Simulation summary

[r2SCAN+rVV10] Ba3BiN (P63/mmc, No. 194): bandgap pressure coefficient α_P = -60.1 meV/GPa, computed change in band gap per unit volumetric strain = 1.74 eV, computed hydrostatic deformation potential of the lowest direct gap (dE/d ln V) = 1.74 eV, incompressibility K = 29.0 GPa
[DFT-r2SCAN] NiZr2S4 (Cm): bandgap pressure coefficient α_P = -16.3 meV/GPa, computed change in band gap per unit volumetric strain = 1.24 eV, computed hydrostatic deformation potential of the lowest direct gap (dE/d ln V) = 1.24 eV, incompressibility K = 76.5 GPa
[DFT-r2SCAN] half-Heusler ZrCoSb (F-43m, No. 216): bandgap pressure coefficient α_P = 5.1 meV/GPa, computed change in band gap per unit volumetric strain = -0.75 eV, computed hydrostatic deformation potential of the lowest direct gap (dE/d ln V) = -2.11 eV, incompressibility K = 146 GPa; vs expt.: bulk modulus 135 GPa
[DFT-r2SCAN] Sr3W2O9 (R-3c): bandgap pressure coefficient α_P = -14.2 meV/GPa, computed change in band gap per unit volumetric strain = 1.18 eV, computed hydrostatic deformation potential of the lowest direct gap (dE/d ln V) = 1.32 eV, incompressibility K = 83.4 GPa
[r2SCAN+rVV10] C13H9BF2N2S (Cc): bandgap pressure coefficient α_P = -74.1 meV/GPa, computed change in band gap per unit volumetric strain = 0.78 eV, computed hydrostatic deformation potential of the lowest direct gap (dE/d ln V) = 0.83 eV, incompressibility K = 10.6 GPa
[DFT-r2SCAN] potassium tetrasilicate (K2Si4O9) (P-1, No. 2): bandgap pressure coefficient α_P = 108 meV/GPa, computed change in band gap per unit volumetric strain = -2.55 eV, computed hydrostatic deformation potential of the lowest direct gap (dE/d ln V) = -2.69 eV, incompressibility K = 23.5 GPa
[DFT-r2SCAN] Al10Si2O19 (Cmc21, No. 36): bandgap pressure coefficient α_P = 56.9 meV/GPa, computed change in band gap per unit volumetric strain = -9.10 eV, computed hydrostatic deformation potential of the lowest direct gap (dE/d ln V) = -8.93 eV, incompressibility K = 160 GPa; vs expt.: Al5SiO9.5 (alloy, mullite, Pbam): bulk modulus 171 GPa (single crystal, 298 K, derived from single-crystal elastic constants, Brillouin spectroscopy)
[r2SCAN+rVV10] cesium copper tribromide (CsCuBr3) (C2221, No. 20): bandgap pressure coefficient α_P = -143 meV/GPa, computed change in band gap per unit volumetric strain = 2.55 eV, computed hydrostatic deformation potential of the lowest direct gap (dE/d ln V) = 2.19 eV, d(log moment)/d(log volume) = 0.34, incompressibility K = 17.9 GPa
[DFT-r2SCAN] SrCuAs (P63/mmc): bandgap pressure coefficient α_P = -3.8 meV/GPa, computed change in band gap per unit volumetric strain = 0.23 eV, computed hydrostatic deformation potential of the lowest direct gap (dE/d ln V) = -4.47 eV, incompressibility K = 62.3 GPa
[r2SCAN+U] Sr2CrO4Cl (Pbcm, No. 57): bandgap pressure coefficient α_P = 5.0 meV/GPa, computed change in band gap per unit volumetric strain = -0.27 eV, computed hydrostatic deformation potential of the lowest direct gap (dE/d ln V) = 0.01 eV, d(log moment)/d(log volume) = 0.10, incompressibility K = 54.1 GPa
[DFT-r2SCAN] wurtzite LaN (P63mc): bandgap pressure coefficient α_P = -3.6 meV/GPa, computed change in band gap per unit volumetric strain = 0.30 eV, computed hydrostatic deformation potential of the lowest direct gap (dE/d ln V) = 5.77 eV, incompressibility K = 81.8 GPa; vs expt.: LaN (Fm-3m): bulk modulus 135.5 GPa (powder, high-pressure XRD)
[DFT-r2SCAN] calcium orthovanadate (Ca3V2O8) (C2/m, No. 12): bandgap pressure coefficient α_P = 34.8 meV/GPa, computed change in band gap per unit volumetric strain = -2.37 eV, computed hydrostatic deformation potential of the lowest direct gap (dE/d ln V) = -2.46 eV, incompressibility K = 68.0 GPa; vs expt.: Ca3V2O8 (trigonal whitlockite-related, R3c): bulk modulus 69 GPa (296 K, high-pressure synchrotron powder XRD)
[r2SCAN+rVV10] gallium telluride (GaTe) (C2/m, No. 12): bandgap pressure coefficient α_P = -256 meV/GPa, computed change in band gap per unit volumetric strain = 3.64 eV, computed hydrostatic deformation potential of the lowest direct gap (dE/d ln V) = 1.16 eV, incompressibility K = 14.2 GPa
[r2SCAN+rVV10] CaThP2 (R-3m): bandgap pressure coefficient α_P = -33.9 meV/GPa, computed change in band gap per unit volumetric strain = 2.54 eV, computed hydrostatic deformation potential of the lowest direct gap (dE/d ln V) = 2.77 eV, incompressibility K = 74.9 GPa
[DFT-r2SCAN] ScAl2F9 (P-3m1): bandgap pressure coefficient α_P = 56.8 meV/GPa, computed change in band gap per unit volumetric strain = -6.88 eV, computed hydrostatic deformation potential of the lowest direct gap (dE/d ln V) = -6.94 eV, incompressibility K = 121 GPa
[DFT-r2SCAN] Ba2ZnV2O8 (P21/c): bandgap pressure coefficient α_P = 9.7 meV/GPa, computed change in band gap per unit volumetric strain = -0.64 eV, computed hydrostatic deformation potential of the lowest direct gap (dE/d ln V) = -0.69 eV, incompressibility K = 65.4 GPa